DFT results

At the PBE level, L12 MnZn$_{3}$ (Pm$\bar{3}$m) (remark: not the ground state) shows a second-order elastic constant C$_{12}$ of 67.75 GPa, a second-order elastic constant C$_{44}$ of 69.68 GPa, a max. atomic spin moment m$_{s}$ of 2.897 Bohr magnetons, a Poisson's ratio (Voigt–Reuss–Hill average) of 0.266, a polycrystalline longitudinal sound velocity of 4.443 km s⁻¹ and a polycrystalline transverse sound velocity of 2.511 km s⁻¹. Experimentally, MnZn3 (α) has an ordered moment of 2.5 μB (for Mn, neutron diffraction).
At the HSE06@PBE level, TaNbN$_{2}$ (Imm2) ((001) biaxial strain, ε = -1.5%) shows a computed E$_{g}$^dir of 1.383 eV.
At the PBEsol level, SnSi$_{5}$Ge$_{6}$ (P3m1) (+3% (0001) biaxial strain, out-of-plane dimension fixed) shows an elastic strain energy of 21.53 meV/atom and an average in-plane normal stress (+ tensile, − compressive) of 4.857 GPa.
According to PBE, cubic perovskite barium zirconate ((110) biaxial strain, ε = +2.4%) has a crystallographic density D$_{x}$ of 5.873 g/cm^3, a ⟨d$_{NN}$⟩ of 2.297 Å, a d$_{min}$(Ba–first shell) of 2.945 Å, a longest center-to-vertex distance in the Ba coordination polyhedron of 3.064 Å and an out-of-plane strain normal to (110) of -1.563 %. As measured, unstrained BaZrO3 (Pm-3m) has a density of 6.26 g/cm³ (pycnometry).
At the LDA level, zinc-blende GaP (F-43m) shows a volume of 20 Å3/atom. In experiments on it, the volume is 20.24 Å³/atom (diffraction).
According to rev-vdW-DF2, WMo$_{3}$S$_{8}$ (P$\bar{6}$m2) has a volume of 18 Å3/atom.
At the r²SCAN level, HfTi$_{3}$N$_{4}$ (Cmmm) (+3% (100) biaxial strain, out-of-plane dimension fixed) shows a ⟨d$_{NN}$⟩ of 2.189 Å, a d$_{min}$(Ti–first shell) of 2.176 Å and a longest center-to-vertex distance in the Ti coordination polyhedron of 2.225 Å.
According to PET-OMat-S+D3(BJ) (machine-learned potential), ScSn$_{2}$BiO$_{6}$ (Imm2) ((001) biaxial strain, ε = -1.5%) has a volume of 15 Å3/atom.